{"formula": "BaBiFeTiO6", "sg": "Pmc2_1", "xc": "r2SCAN+U", "volume [Å³ per atom]": 13.0}
{"formula": "Cu26OTe20", "sg": "Pm", "xc": "r²SCAN", "density [g/cm³]": 7.22, "energy above competing phases [meV/atom]": 43, "cohesive energy [eV/atom]": 3.25, "states at Fermi level [per eV per atom]": 0.42}
{"formula": "K4Pd2PoSe2S", "sg": "Pmm2", "xc": "vdW-DF-cx", "remark": "without spin-orbit coupling", "calculated band gap [eV]": 0.43}
{"formula": "β-sodium metavanadate", "xc": "DD-r2SCANH", "calculated band gap [eV]": 6.17, "measured": "NaVO3 (C2/c): band gap = 3.1 eV (powder, 295 K, diffuse reflectance)"}
{"formula": "FeTe (iron telluride)", "sg": "I-4m2", "xc": "r²SCAN", "formation energy [eV per atom]": 0.05}
{"formula": "Hf4GaSnC2", "sg": "P-6m2", "case": "(10-11) slab", "xc": "GGA-PBEsol", "surface energy [J/m²]": 2.15}
{"formula": "Sc3VN4", "sg": "P63/mmc", "xc": "r²SCAN", "calculated least direct gap [eV]": 0.37}
{"formula": "LiInSeS", "sg": "F-43m", "xc": "r2SCAN+rVV10", "magnetic moment [μB per atom]": 0.00}
{"formula": "Nb19Ge5", "sg": "P2/m", "case": "(10-1) slab", "xc": "r²SCAN", "work function [eV]": 4.15}
{"formula": "Li2CaSnS4", "sg": "I-42m", "case": "(001) slab", "xc": "r2SCAN+rVV10", "surface energy [J/m²]": 0.54}
{"formula": "fluorite-type platinum dialuminide", "xc": "r²SCAN", "formation energy [eV per atom]": -0.97, "measured": "formation enthalpy = -252 kJ/mol (quoted from the de Boer and Pretorius compilations)"}
{"formula": "BaPr3Cu4", "sg": "R-3m", "xc": "r2SCAN+rVV10", "shear modulus [GPa]": 13, "Young's modulus [GPa]": 35}
{"formula": "In3Se4", "sg": "R-3m", "xc": "r2SCAN with the coupling to phonons", "Sommerfeld coefficient γ in r2SCAN [mJ/(mol K²)]": 3.92}
{"formula": "BiSbS3", "sg": "Pnma", "xc": "G0W0 from r2SCAN (with r2SCAN's spin-orbit coupling added)", "calculated least direct gap by G0W0 with spin-orbit coupling [eV]": 1.51, "calculated excess of the least direct gap over the band gap by G0W0 with spin-orbit coupling [eV]": 0.08}
{"formula": "Au4Al3", "sg": "R-3m", "xc": "r²SCAN", "volume [Å³ per atom]": 17.2}
{"formula": "CuZnS2", "sg": "R3m", "case": "(10-11) slab", "xc": "r²SCAN", "surface energy [J/m²]": 0.64}
{"formula": "PbBiFeTiO6", "sg": "Pc", "xc": "r2SCAN+U", "volume [Å³ per atom]": 12.6}
{"formula": "Bi2Nb3Te5", "sg": "R3m", "xc": "strained cells' stresses (r2SCAN+rVV10)", "longitudinal modulus, as AMSET was given it [GPa]": 184}
{"formula": "Ag2MgGeS4", "sg": "I-42m", "case": "(001) slab", "xc": "r²SCAN", "remark": "may be polar", "surface energy [J/m²]": 1.17}
{"formula": "Ba6HfTe4S6", "sg": "P-3", "xc": "r2SCAN+rVV10", "magnetic moment [μB per atom]": 0.00}
{"formula": "LiW3O5N", "sg": "Cmc2_1", "case": "temperature: 300", "xc": "r2SCAN+U", "lattice thermal conductivity along c at 300 K by the Boltzmann equation in r2SCAN+U [W/(m K)]": 0.37, "rise in the lattice thermal conductivity in r2SCAN+U at 300 K with one isotope of each element [%]": 0.8}
{"formula": "RuSiSe", "sg": "P2_1/c", "xc": "r²SCAN", "density [g/cm³]": 7.00, "cohesive energy [eV/atom]": 4.92}
{"formula": "K2ZrO3", "sg": "Cmc21", "xc": "r²SCAN", "bulk modulus [GPa]": 51}
{"formula": "CuAu-ordered GaAlN2", "case": "temperature: 300", "xc": "Boltzmann equation in r2SCAN", "mean lattice thermal conductivity at 300 K by the Boltzmann equation in r2SCAN [W/(m K)]": 145.26, "lattice thermal conductivity in r2SCAN at 300 K in the worst direction [W/(m K)]": 118.6, "ratio of the best direction's lattice thermal conductivity to the worst's at 300 K by the Boltzmann equation in r2SCAN": 1.34, "mean width of the phonons, as a share of their frequency, at 300 K by the Boltzmann equation in r2SCAN [%]": 0.30, "share of the lattice thermal conductivity that is tunnelling between modes at 300 K by the Boltzmann equation in r2SCAN [%]": 0.00}
{"formula": "MgSnSb2", "sg": "I-42d", "case": "temperature: 600, bands: hse06, carriers: electrons, doping: 19", "xc": "AMSET without the carriers' screening of phonons (r2SCAN's bands fitted to HSE06's, with spin-orbit coupling)", "share of polar phonons in the pure crystal's scattering of electrons at 600 K [%]": 74, "rate at which polar phonons scatter electrons in the pure crystal at 600 K [per ps]": 25.8, "Seebeck coefficient with 10¹⁹ electrons per cm³ at 600 K by AMSET [μV/K]": -374}
{"formula": "LiGeBO3", "sg": "P6_3", "xc": "HSE", "magnetic moment [μB per atom]": 0.00}
{"formula": "TiPdPb", "sg": "F-43m", "case": "(210) slab", "xc": "r²SCAN", "work function [eV]": 4.26}
{"formula": "stannite Cu2CdSiTe4", "sg": "I-42m", "xc": "r²SCAN", "shear modulus [GPa]": 24, "Young's modulus [GPa]": 62}
{"formula": "Ba2La2TiTa2O12", "sg": "R-3", "xc": "r²SCAN", "formation energy [eV per atom]": -3.48}
{"formula": "Ba8PtHf7O24", "sg": "C2/m", "case": "no spin", "xc": "r2SCAN+rVV10", "volume [Å³ per atom]": 14.7}
{"formula": "NaMgGeTe3", "sg": "P-31m", "xc": "r²SCAN", "formation energy [eV per atom]": -0.72}
{"formula": "ZrSn3O8", "sg": "P2/m", "case": "temperature: 300", "xc": "r²SCAN", "lattice thermal conductivity in its best direction at 300 K by the Boltzmann equation in r2SCAN [W/(m K)]": 40.39, "mean lattice thermal conductivity with one isotope of each element at 300 K by the Boltzmann equation in r2SCAN [W/(m K)]": 31.92, "share of the heat-carrying phonons' scattering that is by four-phonon collisions at 300 K by the Boltzmann equation in r2SCAN [%]": 3.0, "free path beyond which half of the heat is carried at 300 K by the Boltzmann equation in r2SCAN [nm]": 67.6, "lattice thermal conductivity along a at 300 K by the Boltzmann equation in r2SCAN [W/(m K)]": 25.29, "lattice thermal conductivity along b at 300 K by the Boltzmann equation in r2SCAN [W/(m K)]": 40.39}